Crystal, Symmetry, Case, Theory, Remark, Result, experiment
Bi₄V₂O₁₁, P-1, "tungsten substitutional on vanadium, on 1 of 4 sublattice sites", TASK, "doubtful: differences from other cells or methods may come from unequal k-meshes, smearings or other settings", largest local spin magnetic moment μ_spin 0.980 μ_B, -
perovskite RbUO₃, -, -, LDA+U, -, largest local spin magnetic moment μ_spin 0.856 μ_B, "ordered moment 0.2 μB (for U, low-temperature neutron powder diffraction)"
HfO2, Pca21, "W substituting for Hf, 1 in 8", r2SCAN meta-GGA, doubtful, largest local spin magnetic moment μ_spin 1.102 μ_B, -
Rb₂ZnGe, Cmcm, "neutral interstitial lithium atom, 32 atoms per supercell", PBE0, -, largest local spin magnetic moment μ_spin 0.056 μ_B, -
haydeeite (MgH₆Cu₃O₆Cl₂), -, -, N12, -, largest local spin magnetic moment μ_spin 0.580 μ_B, -
Cs2CdNiF6, Fm-3m, -, GGA-PBEsol, not the ground state, largest local spin magnetic moment μ_spin 1.670 μ_B; VRH Poisson's ratio 0.301; polycrystalline longitudinal sound velocity 4.474 km s⁻¹; transverse sound velocity vt of the polycrystalline aggregate 2.386 km s⁻¹; Debye temperature derived from elastic moduli 316.0 K, -
trirutile ZnTa₂O₆, -, "molybdenum substitutional on zinc, on 1 of 4 sublattice sites", GGA-PBEsol, doubtful: two programs disagree under PBEsol, largest local spin magnetic moment μ_spin 1.134 μ_B, -
NaCuZr₂F₁₁, P-1, -, GGA-PBEsol, -, largest local spin magnetic moment μ_spin 0.749 μ_B, -
PbMn₂Br₆, C2/m, "2D slab, 2L", r²SCAN+rVV10, -, largest local spin magnetic moment μ_spin 4.517 μ_B, -
Co₂Te₂ClBr, Pmm2, -, PBEsol+SOC, -, largest local spin magnetic moment μ_spin 0.005 μ_B, -
GaAl₅P₄As₂, P3m1, "neutral phosphorus vacancy (site 4 of 4), 36 atoms per supercell", r2SCAN meta-GGA, -, largest local spin magnetic moment μ_spin 0.105 μ_B, -
beta-cristobalite SiO₂, I-42d, "niobium substitutional on silicon, on 1 of 16 sublattice sites", HSE06 hybrid DFT, doubtful: two programs disagree under PBEsol, largest local spin magnetic moment μ_spin 0.534 μ_B, -